Computed values

Q: What does r2SCAN+rVV10 give for the (001) TlIn2GaTe4 surface (space group I222, orthorhombic)?
A: The E_surf is 0.31 J/m^2.

Q: What does the Boltzmann equation for a metal (r2SCAN, scaled by Ziman's formula, with PBEsol's spin-orbit correction) give for Ta4SiC2 (space group Cmcm, orthorhombic)?
A: The electrical resistivity due to phonon scattering at 77 K in the Ziman approximation, using r2SCAN with any correction for spin-orbit interaction is 10.37 uOhm cm.

Task: estimate the DFT-r2SCAN result for Ra3CdO4 (space group R-3c, rhombohedral).
Answer: formation energy from the elements -2.19 eV per atom

Task: estimate the r2SCAN's bands with HSE06's correction to the gap (with spin-orbit coupling) result for Sr3Ga2As4 (space group C2/c) (temperature: 600, carriers: holes, doping: 19).
Answer: calculated E_g^SOC 1.32 eV

Q: What does r2SCAN+rVV10 give for Mn2Pd5Sn (space group Pbam, orthorhombic)?
A: The largest site-resolved magnetic moment is 4.22 Bohr magnetons, the volume magnetization μ_0M is 0.00 T, the absolute value of the spin polarization at E_F is 0.00 % and the FM stabilisation energy against the most favourable competing order is -6 meV per magnetic atom.

Q: What does r2SCAN+rVV10 give for CsTl3Sn (space group Cmcm, orthorhombic)?
A: The ρ_calc is 8.20 g/cc, the energy relative to competing phases is 23 meV atom⁻¹, the energy of cohesion is 2.39 eV per atom and the D(E_F) is 0.43 per eV per atom.

Task: estimate the DFT-r2SCAN result for the (10-10) surface of Ge3N4 (space group P31c).
Answer: E_surf 2.32 J/m^2

Task: estimate the anisotropic Eliashberg theory in r2SCAN result for PrMg5 (space group P6/mmm, hexagonal).
Answer: r2SCAN superconducting critical temperature from the anisotropic Eliashberg equations 0.7 K

Q: What does DFT-r2SCAN give for ZrSnO4 (space group Cmmm)?
A: The a-axis lattice thermal conductivity at 300 K (r2SCAN, phonon BTE) is 24.21 W m⁻¹ K⁻¹, the phonon thermal conductivity along b at 300 K from r²SCAN Boltzmann transport calculations is 25.84 W m⁻¹ K⁻¹, the phonon thermal conductivity along the c axis at 300 K from r2SCAN Boltzmann transport calculations is 39.20 W m⁻¹ K⁻¹, the r2SCAN BTE mean free path Λ_50 at 50% thermal conductivity accumulation at 300 K is 63.1 nm, the average LTC at 300 K excluding isotope scattering, from r2SCAN Boltzmann transport calculations is 30.60 W m⁻¹ K⁻¹ and the four-phonon contribution to the total scattering rate of heat-carrying phonons at 300 K (BTE, r2SCAN) is 3.7 %.

Q: What does a model fitted to full electron-phonon transport (PBEsol, on bands fitted to HSE06's, with spin-orbit coupling) give for beta-InSe (space group P63/mmc)?
A: The highest direction-averaged hole power factor (PF), modeled by a fit to full matrix elements is 8.3 μW/(cm K²).

Q: What does r2SCAN+rVV10 give for CuSbS (space group Pnma, orthorhombic)?
A: The volume per atom is 22.1 Å³/atom.

Task: estimate the DFT-r2SCAN result for TmTa2N4 (space group Cmcm, orthorhombic).
Answer: proportion of the positive part of the thermal expansion coefficient α at 300 K cancelled by phonons with Grüneisen parameter γ < 0, from the r2SCAN functional 0.00 % and r2SCAN full-QHA average linear CTE at 300 K 7.7 10⁻⁶/K

Task: estimate the r2SCAN+rVV10 result for CuNb2Te4 (space group Pm, monoclinic).
Answer: volume per atom 24.5 Å³/atom

Q: What does DFT-r2SCAN give for Y3NiGa10 (space group Pmmm, orthorhombic)?
A: The shear modulus of elasticity is 55 GPa and the Young's modulus E is 137 GPa.

Task: estimate the a fit to the RPA's screening (on r2SCAN's bands) result for GaAlN2 (space group Pna2_1, orthorhombic).
Answer: inverse range of the dielectric screening 1.40 Å⁻¹

Q: What does Boltzmann equation in r2SCAN give for Mg2Si (space group Fm-3m)?
A: The proportion of κ_L due to wave-like phonon tunnelling at 300 K (Boltzmann equation, r2SCAN) is 1.04 %, the max/min LTC anisotropy at 300 K (DFT-r2SCAN + BTE) is 1.00, the smallest eigenvalue of the κ_L tensor at 300 K (r2SCAN-BTE) is 12.43 W m⁻¹ K⁻¹, the mean phonon Γ/ω at 300 K (r2SCAN BTE) is 1.39 %, the BTE-calculated mean phonon thermal conductivity κ_ph at 300 K using the r²SCAN functional is 12.43 W m⁻¹ K⁻¹ and the average lattice thermal conductivity at 300 K for a grain size of 50 nm (r2SCAN) is 7.2 W m⁻¹ K⁻¹.
Measurements on it find a thermal conductivity of 7.9 W/(m K) (300 K).

Task: estimate the DD-RSH-CAM with spin-orbit coupling result for CaGaGeH (space group P3m1).
Answer: calculated energy gap 0.79 eV

Q: What does DFT-r2SCAN give for the (10-14) La2MgMnO6 surface (space group R-3, rhombohedral)?
A: The E_surf is 1.31 J/m^2.

Q: What does Boltzmann equation in r2SCAN+U give for BaV3O8 (space group P2_1/m, monoclinic)?
A: The relative contribution of phonon coherences to the lattice thermal conductivity at 300 K (BTE, r2SCAN+U) is 46.41 % and the r2SCAN+U BTE mode-averaged phonon linewidth normalized by frequency at 300 K is 7.37 %.

Q: What does DFT-r2SCAN give for Hf2N (space group Pnnm, orthorhombic)?
A: The ρ_calc is 13.41 g/cc, the energy relative to competing phases is 5 meV atom⁻¹, the energy of cohesion is 7.19 eV per atom and the D(E_F) is 0.38 per eV per atom.

Task: estimate the strained cells' stresses (r2SCAN) result for InAl7As8 (space group F-43m, cubic).
Answer: longitudinal modulus used as AMSET input 130 GPa

Task: estimate the r2SCAN's bands fitted to HSE06's (with spin-orbit coupling) result for Ag2GaBSe4 (space group I-4) (temperature: 600, bands: hse06, carriers: holes, doping: 19).
Answer: HSE06 band gap of the underlying bands, including spin–orbit coupling 1.88 eV

Q: What does phonons at Γ and the response to a field (r2SCAN+rVV10) give for SbSiTe3 (space group R-3, rhombohedral) (temperature: 300, bands: hse06, carriers: electrons, doping: 19)?
A: The total (electronic + ionic) dielectric constant passed to AMSET is 33.4 and the effective POP energy is 17 meV.

Q: What does phonons at Γ and the response to a field (r2SCAN) give for wurtzite-kesterite Ag2ZnSiS4?
A: The total (electronic + ionic) dielectric constant passed to AMSET is 8.5 and the effective POP energy is 33 meV.

Task: estimate the perturbation theory (r2SCAN) result for ZnSc2S4 (space group Fd-3m, cubic).
Answer: optical dielectric constant (AMSET input) 6.8

Q: What does DFT-HSE06 give for CaYO(BO3) (space group Pnma, orthorhombic)?
A: The calculated energy gap is 6.07 eV.

Q: What does r2SCAN+rVV10 give for BiTa7O19 (space group P-6c2, hexagonal)?
A: The bulk modulus is 202 GPa.

Q: What does HSE06, with r2SCAN's spin-orbit correction give for chalcopyrite MgSiAs2?
A: The calculated absorber energy bandgap (E_g) in the photodiode is 1.78 eV.

Task: estimate the r2SCAN+rVV10 result for the (20-1) Nb2PdSe6 surface (space group C2/m, monoclinic).
Answer: E_surf 0.20 J/m^2

Task: estimate the DFT-r2SCAN result for Ba3BiRuIrO9 (space group Cc, monoclinic).
Answer: total magnetic moment per atom 0.00 μ_B/atom

Task: estimate the DFT-r2SCAN result for the (103) AgCdAlTe3 surface (space group I-42d, tetragonal).
Answer: E_surf 0.31 J/m^2

Q: What does DFT-r2SCAN give for Gd3SbO7 (space group Cmcm, orthorhombic) (remark: without LO-TO splitting)?
A: The highest optical phonon frequency at Γ is 770 cm^-1.